We ran rev-vdW-DF2 on WC-type vanadium mononitride and found that its volume is 9 Å³ per atom. Measurements on VN (Fm-3m) find a volume of 8.77 Å³/atom (diffraction). When CaPdBi2O6 (R3, rhombohedral) (same cell size and shape as SrPdBi2O6) is calculated with DSH, the calculated Eg^dir is 3.138 eV. When Fr2WOCl5 (I4mm, tetragonal) (+3% biaxial strain parallel to (001)) is calculated with HSE06 hybrid DFT, the strain energy is 2.360 meV/atom and the average in-plane stress (tensile positive) is 0.314 GPa. We ran HSE06 hybrid DFT on CsHHfF6 (P1, triclinic) and found that its electron effective mass is 0.61 m_e. When TaGe (I41md, tetragonal) (same cell size and shape as TaP) is calculated with r2SCAN meta-GGA, the lowest zone-centre optic mode frequency (negative when imaginary) is 105.6 cm^-1. When Au2SnS2Se (Cmc21, orthorhombic) is calculated with r2SCAN meta-GGA, the lowest zone-centre optic mode frequency (negative when imaginary) is 29.86 cm^-1. We ran DFT-LDA on 2H-tungsten telluride (P63/mmc, hexagonal) (+0.8% strain applied along the [0001] axis) and found that its lowest zone-centre optic mode frequency (negative when imaginary) is 24.36 cm^-1. We ran rigid-ion Morse (force field) on anatase titania ((100) biaxial strain, ε∥ = +2%, ε⊥ = 0) and found that its strain energy is 11.09 meV/atom and its average in-plane stress (tensile positive) is 7.349 GPa. We ran HSE06 hybrid DFT on sodium tetrafluoroaurate (I4/mcm, tetragonal) and found that its calculated electronic band gap is 4.5 eV. When Sc3Rh2Ag (P4/mmm) is calculated with rev-vdW-DF2 (remark: doubtful), the DOS within ~0.2 eV of EF is 0.556 states/eV per atom. We ran MACE-MPA-0 (machine-learned potential) on Ru4NiPdAl4 (Amm2, orthorhombic) (-0.5% strain applied along the [001] axis) (remark: without LO-TO splitting) and found that its highest Γ-point phonon frequency is 307 cm^-1. When Cu2Al2STe3 (C2) is calculated with DFT-LDA, the hole effective mass mh* harmonically averaged over directions is 0.279 m_e. When CsLi2ScBr6 (R-3, rhombohedral) is calculated with DFT-LDA, the volume is 31 Å³ per atom. We ran r2SCAN meta-GGA on Ag2CuSbSe4 (I-4, tetragonal) (remark: without LO-TO splitting) and found that its highest Γ-point phonon frequency is 218 cm^-1. When Mg3Pd6Ag2Au (C2/m, monoclinic) (-0.8% biaxial strain parallel to (001)) is calculated with HSE06 hybrid DFT, the DOS within ~0.4 eV of EF is 0.212 states/eV per atom, the strain energy is 1.544 meV/atom and the average in-plane stress (tensile positive) is -1.947 GPa. When MgCd2Te3 (Cmc21, orthorhombic) (same cell size and shape as MgHg2Te3) is calculated with r2SCAN meta-GGA (remark: without LO-TO splitting), the highest Γ-point phonon frequency is 247 cm^-1. When Cd2Sn2AsP2Sb (C2, monoclinic) is calculated with B3LYP+SOC, the calculated electronic band gap is 0.4 eV. When WRuCu2 (Amm2, orthorhombic) is calculated with r2SCAN+SOC, the formation enthalpy is 0.2 eV per atom. We ran HSE06 hybrid DFT on Ge13C (I-4m2, tetragonal) (-1% biaxial strain parallel to (001)) and found that its strain energy is 2.091 meV/atom and its average in-plane stress (tensile positive) is -1.604 GPa. When Mo2WRu3Ni6 (C2/m) is calculated with r2SCAN+SOC, the DOS within ~0.4 eV of EF is 0.840 states/eV per atom. We ran SevenNet-0 (machine-learned potential) on ZnY2F8 (C2/m) (remark: without LO-TO splitting) and found that its highest Γ-point phonon frequency is 545 cm^-1. We ran DFT (PBEsol) on LiAgO2 (C2/c) (remark: without LO-TO splitting) and found that its highest Γ-point phonon frequency is 582 cm^-1. When MgY2SiO6 (R-3) is calculated with BEEF-vdW (remark: doubtful), the hole effective mass mh* harmonically averaged over directions is 2.117 m_e. When Pb4As2ClBr (P2/m) is calculated with r2SCAN meta-GGA, the volume is 30 Å³ per atom. We ran PET-OMat-S (machine-learned potential) on KLi2SbSe4 (I-42m, tetragonal) and found that its G_Hill is 9.31 GPa, its VRH Young's modulus is 24.20 GPa, its elastic stiffness constant C11 is 40.02 GPa, its elastic stiffness constant C12 is 20.01 GPa, its elastic stiffness constant C13 is 15.39 GPa and its elastic stiffness constant C33 is 18.56 GPa. When TiHf2B6 (P6/mmm, hexagonal) is calculated with r2SCAN-L, the calculated electronic band gap is 0.0 eV. We ran r2SCAN meta-GGA on B2AsSb (R3m, rhombohedral) and found that its calculated electronic band gap is 0.8 eV. When Ti3InN (Pm-3m) (+3% uniaxial strain along [001]) is calculated with MACE-MPA-0 (machine-learned potential), the lowest zone-centre optic mode frequency (negative when imaginary) is 120.0 cm^-1. When BaAgBiTe3 (P21/m, monoclinic) (same cell size and shape as BaAgBiSe3) is calculated with r2SCANh, the calculated Eg^dir is 1.833 eV. When cobalt monosilicide (Pnma, orthorhombic) is calculated with DFT (PBEsol), the volume is 11 Å³ per atom. When Ag3O (P-31m) is calculated with HSEsol, the calculated electronic band gap is 0.0 eV. When Ta4NbW (C2/m, monoclinic) (-1.6% biaxial strain parallel to (010)) is calculated with DFT (PBEsol), the DOS within ~0.2 eV of EF is 1.103 states/eV per atom, the strain energy is 8.394 meV/atom and the average in-plane stress (tensile positive) is -4.960 GPa.